According to r2SCAN+rVV10, cubic Cd₆PdO₈ [Fm3̄m, cubic] has a G of 51 GPa and a Young modulus of 136 GPa.
At the r2SCAN+rVV10 level, tetragonal Tb₂NiBi₄ [P4̄m2, tetragonal] shows a formation energy per atom of -0.65 eV atom⁻¹.
According to vdW-DF-cx, Sn2Sb2Te5 [P-3m1] has a V/N of 31.6 Å3/atom.
At the DFT (r2SCAN) level, tetragonal SrCu₄Zn₈ [I4/mmm, tetragonal] shows a magnetic moment per atom of 0.00 μB/atom.
According to DFT (r2SCAN), rhombohedral La₂Pt₃Si [R3̄m, rhombohedral] has a G of 52 GPa and a Young modulus of 140 GPa.
At the DFT (r2SCAN) level, tetragonal ZrCd [P4/mmm, tetragonal] shows a bulk modulus K of 93 GPa.
At the DFT (PBEsol) level, Cd2SeS [P-4m2] shows a density of 5.29 g cm⁻³ and an E_compound − E_competing phases of 6 meV/atom.
According to hybrid DFT (HSE06), monoclinic Hg₈Cd₃OsTe₈S₄ [Cm, monoclinic] has a calculated electronic band gap of 0.00 eV.
At the DFT (r2SCAN) level, the rhombohedral Mo₆Fe₇ (0001) surface [R3̄m, rhombohedral] shows a r2SCAN molecular adsorption energy of H₂ of -0.57 eV.
At the a Pourbaix diagram (r2SCAN, with tabulated energies of ions and oxides) level, orthorhombic TiTa₂C₃ [Immm, orthorhombic] (pH: 1) shows an energy above the Pourbaix hull at pH = 1 and E = 0.3 V of 2.15 eV atom⁻¹, an atomic fraction lost to dissolution or gas evolution at pH 1 and 0.3 V (excluding O and H) of 67 % and a V(O-containing solid products)/V(parent) at pH 1, E = 0.3 V of 1.3.
At the r2SCAN+U level, triclinic LiCrMo₂O₈ [P1̄, triclinic] shows a largest site-resolved magnetic moment of 2.38 μB, a magnetisation μ0M of 0.00 T and a FM stabilisation energy against the most favourable competing order of -4 meV per magnetic atom. Experiment gives it an ordered moment of 2.3 μB (for Cr, low-temperature neutron diffraction).
According to DFT (r2SCAN), the tetragonal Nb₂CuSi₂ (221) surface [P4/mbm, tetragonal] has a work function Φ of 4.46 eV.
According to hybrid DFT (HSE06), trigonal Ge₂Te₃ [P3̄, trigonal] has a calculated electronic band gap of 1.98 eV.
At the HSEsol level, tetragonal HgZn₇Sn₈As₁₆ [I4̄, tetragonal] shows a formation energy per atom of -0.23 eV atom⁻¹.
According to DFT (r2SCAN), the rhombohedral CuHf₄N₃ (011̄8) surface [R3̄m, rhombohedral] has a work function Φ of 3.03 eV.
According to DFT (r2SCAN), a neutral N vacancy defect in trigonal Ti₆O₂N [P3̄1m, trigonal] has a ΔM_tot per vacancy of 0.00 μB.
According to DFT (r2SCAN), Nb3Be2B2 [Immm] has a magnetic moment per atom of 0.00 μB/atom.
At the hybrid DFT (HSE06) level, LuTiTaO6 [P21/c] shows a calculated minimum direct band gap of 5.19 eV.
At the DFT (r2SCAN) level, the (01-12) surface of NiPdO2 [R-3m] shows a work function Φ of 5.29 eV.
At the r2SCAN+rVV10 level, tetragonal ordered Hg₀.₅Cd₀.₅S [P4̄m2, tetragonal] shows a magnetic moment per atom of 0.00 μB/atom.
According to DFT (r2SCAN), rhombohedral Sm₃ScO₆ [R3̄, rhombohedral] has a density of 6.52 g cm⁻³ and an E_compound − E_competing phases of 5 meV/atom.
At the DFT (r2SCAN) level, a neutral Cu vacancy defect in orthorhombic Pt₂Cu₅Ge [Pbam, orthorhombic] (Cu-rich) shows a ΔEf of 0.62 eV.
At the r2SCAN+rVV10 level, the (20-1) surface of InTe5 [Cm] shows a surface energy σ of 0.33 J/m^2.
At the hybrid DFT (HSE06) level, kyawthuite (bismuth antimonate) shows a calculated minimum direct band gap of 4.52 eV and a calculated band gap in the presence of spin-orbit coupling of 4.10 eV.